Simulation summary

When a sheet of Ge2SSe (Pmc21) (1 layer) is calculated with rVV10, the cleavage energy is 0.51 J/m².
When a neutral vacant Sn site in tin germanide SnGe (Pmma, No. 51) (germanium-rich, 32 atoms/cell) is calculated with r2SCAN, the energy of formation is 1.95 eV.
When Fe3Pt6Ni2Ag (C2/m) is calculated with r2SCAN, the density of states within about 0.4 eV of the Fermi energy is 0.617 states/eV per atom, the spin polarization ratio near the Fermi energy is -52.84 %, the largest on-site spin moment is 3.465 μB and the mixing energy relative to FePt2Ni and FePt2Ag in the P4/mmm structure is 12.65 meV atom⁻¹.
We ran LDA on N-site C (site 3 of 4) in scandium indium nitride ScInN2 (P2/m, No. 10) (1-in-12 replacement) (remark: doubtful: it includes the strain energy of another functional's geometry) and found that its substitution energy E_sub is 3.96 eV.
We ran PBEsol on Zn-site Al (next to 2 S and 2 Se) in S2SeZn3 (Imm2, No. 44) (1-in-15 replacement) and found that its calculated largest spacing between adjacent energy levels near the Fermi level is 1.687 eV and its calculated energy separation between the highest filled and lowest empty states is 0.000 eV.
We ran PW91 on MnCl2 (Ccce) and found that its largest on-site spin moment is 4.365 μB.
When Ga-site Sn in CuPt-ordered As2GaIn (R3m, No. 160) (+0.8% biaxial strain in the (0001) plane (cubic {111}), 1 in 7 substituted) is calculated with PBE, the calculated energy separation between the highest filled and lowest empty states is 0.000 eV.
We ran PBEsol on the (100) surface of Hg-In compound Hg2In (I4/mmm, No. 139) (d_slab = 5.5 Å) and found that its WF is 3.93 eV.
When a neutral H interstitial in MgZnO2 (Amm2) (under -0.5% of biaxial strain in the (10-10) plane, 32-atom cell) is calculated with PBEsol, the greatest distance moved by any host atom is 0.393 Å.
When a neutral W-on-Mo antisite defect in molybdenum tungsten nitride MoWN2 (P-6m2, No. 187) (32-atom supercell, referenced to the pure elements) is calculated with PBEsol, the energy of formation is 0.47 eV.
In experiments on undoped HRb (Fm-3m), the optical gap is 4.91 eV (at an unstated temperature, by optical transmission). When a neutral vacant Rb site in B1 HRb (supercell of 32 atoms) is calculated with PBE, the calculated largest spacing between adjacent energy levels near the Fermi level is 2.953 eV and the calculated energy separation between the highest filled and lowest empty states is 0.000 eV.
We ran WC on the La-Y-Sc-Tl compound LaYScTl9 (P3m1, No. 156) and found that its density of states within about 0.4 eV of the Fermi energy is 0.536 states/eV per atom.